- LiBGeO4 (I-4), same cell size and shape as LiBSiO4: QSGW calculated direct band gap 9.691 eV
- C2H2O4 (P2_1/c), P = 3 GPa: rVV10 calculated direct band gap 3.282 eV
- Sc2InAl2N5 (R-3m), -1.2% equibiaxial strain in (0001): HSE06 hybrid DFT calculated direct band gap 2.765 eV
- GeSi5 (P3m1), -2.25% equibiaxial strain in (0001): DFT (PBEsol) calculated direct band gap 1.551 eV
- YScIn2N4 (I-4m2), +4.5% biaxial strain in the (001) plane, other dimensions held: HSE06 hybrid DFT calculated direct band gap 1.942 eV
- dolomite-type SrMgC2O6, -2% equibiaxial strain in (0001): HSE06 hybrid DFT calculated direct band gap 7.354 eV
- ordered Ga0.6Al0.4N (I-4m2): DD-r²SCANH calculated direct band gap 4.471 eV [expt.: Ga0.6Al0.4N (alloy, wurtzite, P63mc): band gap 4.22 eV (film, 295 K, optical transmission)]
- Mg2Cd4S3Se3 (Cm): HISS calculated direct band gap 1.887 eV
- SnS2 (Pna21): HSE06 hybrid DFT calculated direct band gap 2.856 eV [expt.: SnS2 (P-3m1): smallest direct gap 2.88 eV (optical measurement)]
- K2CdSiS4 (I-42m): DD-RSH-CAM calculated direct band gap 5.070 eV
- Be2PN3 (Cmc2_1), +1.5% uniaxial deformation along [001]: HISS calculated direct band gap 7.221 eV
- BeCa2O3 (Imm2): DFT-LDA calculated direct band gap 2.757 eV
- CsLuTe2 (R-3m): HSE12s calculated direct band gap 2.625 eV
- ordered In0.2Al0.8Sb (Imm2): r²SCANh calculated direct band gap 1.842 eV
- Sc3In2AlN6 (Amm2): DD-r²SCANH+SOC calculated direct band gap 2.124 eV
- PSe2 (C2): DSH calculated direct band gap 2.288 eV
- ordered Ba0.5Ca0.5Te (R3m): rev-vdW-DF2 calculated direct band gap 1.960 eV
- NbTe2IBr (P-1): HSE06+D3(BJ) calculated direct band gap 0.694 eV
- MgCd2SeTe2 (Cm): DFT (PBEsol) calculated direct band gap 0.990 eV
- YHfNbO6 (P-31c): r2SCAN meta-GGA calculated direct band gap 4.156 eV
- ScGaN2 (Pmn21): DFT (PBEsol) calculated direct band gap 2.613 eV
- SnSi7 (Amm2), +2.25% uniaxial strain along [001], other dimensions held: DFT-LDA (remark: doubtful: the gap is so narrow that the bands may be crossed or inverted) calculated direct band gap 0.310 eV
- GaAl2P2Sb (I-4m2): HSE06 hybrid DFT calculated direct band gap 1.776 eV
- ZnGa2SnN4 (I-42m), on the lattice of ZnGa2GeN4: HSE06 hybrid DFT calculated direct band gap 2.415 eV
- Ba2SrAs2 (P-3m1), (0001) in-plane biaxial strain of +1.5%, no out-of-plane cell relaxation: mBJ calculated direct band gap 1.380 eV
- HgMoO4 (C2/c), +2.4% biaxial strain in the (100) plane: vdW-DF3-opt1 calculated direct band gap 2.430 eV
- Sn4TiS4Se6 (P3m1), +1.5% equibiaxial strain in (0001): rVV10 calculated direct band gap 0.307 eV
- Ga5Al3Sb4As4 (Amm2), +1.5% uniaxial strain along [100]: r2SCAN meta-GGA calculated direct band gap 0.545 eV
- AlGa3P2Sb2 (C2), -2% biaxial strain in the (100) plane: SCAN+rVV10 calculated direct band gap 1.382 eV
- NaBr (P4_2/mnm): HSE06 hybrid DFT calculated direct band gap 5.401 eV [expt.: NaBr (NaCl structure, Fm-3m): band gap 7.5 eV]
- NaCa2BiO (P4/mmm): B3PW91 calculated direct band gap 1.772 eV
- MgAgGaSe3 (Cm): r2SCAN meta-GGA calculated direct band gap 0.805 eV